orthorhombic As3Sn (space group Pmm2)
functional: GGA-PBEsol
remark: without LO-TO splitting
ω_max(Γ): 189 cm⁻¹

orthorhombic I5Li2Rb3 (space group Immm)
functional: r²SCAN
remark: without LO-TO splitting
ω_max(Γ): 304 cm⁻¹

rhombohedral As5Ga7P2 (space group R3m)
functional: r²SCAN
remark: without LO-TO splitting
ω_max(Γ): 374 cm⁻¹

trigonal MgSe2Te2Zn3 (space group P3m1)
functional: SevenNet-0 (machine-learned potential)
remark: without LO-TO splitting
ω_max(Γ): 281 cm⁻¹

orthorhombic Al2BiLaO6 (space group Imm2), uniaxially strained by -3% along [100]
functional: SevenNet-0 (machine-learned potential)
remark: without LO-TO splitting
ω_max(Γ): 738 cm⁻¹

hexagonal GeNSc2 (space group P63/mmc)
functional: HSE
remark: without LO-TO splitting
ω_max(Γ): 485 cm⁻¹

tetragonal OsSi2 (osmium disilicide) (space group P4/mmm)
functional: HSE
remark: without LO-TO splitting
ω_max(Γ): 595 cm⁻¹

Ag3HF2 (space group P-3m1)
functional: LDA
remark: without LO-TO splitting
ω_max(Γ): 490 cm⁻¹

hexagonal BrF2Rb (space group P63/mmc), (0001) in-plane biaxial strain of -1%
functional: HISS
remark: without LO-TO splitting
ω_max(Γ): 522 cm⁻¹

L12-ordered AgCu3
functional: GGA-PBEsol
remark: without LO-TO splitting
ω_max(Γ): 232 cm⁻¹

Si5Ge3Sn2 (space group R3m), at 2 GPa
functional: GGA-PBEsol
remark: without LO-TO splitting
ω_max(Γ): 479 cm⁻¹

monoclinic CoSi2Zr2 (space group C2/m)
functional: GGA-PBEsol
remark: without LO-TO splitting
ω_max(Γ): 426 cm⁻¹

cubic AlIrNiTi (space group F-43m), at p = 8 GPa
functional: r²SCAN
remark: without LO-TO splitting
ω_max(Γ): 341 cm⁻¹

trigonal AsIn4P3 (space group P3m1), +2.4% strain along [0001], no Poisson relaxation
functional: r²SCAN
remark: without LO-TO splitting
ω_max(Γ): 319 cm⁻¹

ZrIrGa5 (space group P4/mmm)
functional: GGA-PBEsol
remark: without LO-TO splitting
ω_max(Γ): 253 cm⁻¹

orthorhombic Cu5Ga (space group Cmmm)
functional: r²SCAN
remark: without LO-TO splitting
ω_max(Γ): 237 cm⁻¹

cubic double perovskite strontium aluminum niobate, uniaxially strained by -0.8% along [110]
functional: r²SCAN
remark: without LO-TO splitting
ω_max(Γ): 854 cm⁻¹

MgO (magnesium monoxide)
functional: GGA-PBEsol
remark: without LO-TO splitting
ω_max(Γ): 388 cm⁻¹
measured: highest zone-centre phonon = 396 cm⁻¹ (rocksalt, single crystal, 300 K, infrared spectroscopic ellipsometry)

monoclinic AsAu2Cs3NaP (space group Pm)
functional: PET-MAD-S 1.6 (machine-learned potential)
remark: without LO-TO splitting
ω_max(Γ): 284 cm⁻¹

monoclinic Cu2Ga2SSe3 (space group C2), at p = 4 GPa
functional: r²SCAN
remark: without LO-TO splitting
ω_max(Γ): 354 cm⁻¹

rhombohedral ZrS2 (zirconium disulphide) (space group R-3m), at p = 1 GPa
functional: PET-OMAD-S+D3(BJ) (machine-learned potential)
remark: without LO-TO splitting
ω_max(Γ): 338 cm⁻¹
measured: ZrS2 (1T trigonal, P-3m1) at ambient pressure: highest zone-centre phonon = 334 cm⁻¹ (300 K, micro-Raman spectroscopy)

monoclinic Ag2Pb2S3 (space group C2/m), fixed Na2Pb2S3 cell
functional: LDA
remark: without LO-TO splitting
ω_max(Γ): 240 cm⁻¹

Ba2ScVO6 (space group Fm-3m)
functional: GGA-PBEsol
remark: without LO-TO splitting
ω_max(Γ): 755 cm⁻¹

rhombohedral CdIn4O8Zn (space group R3m)
functional: r²SCAN
remark: without LO-TO splitting
ω_max(Γ): 634 cm⁻¹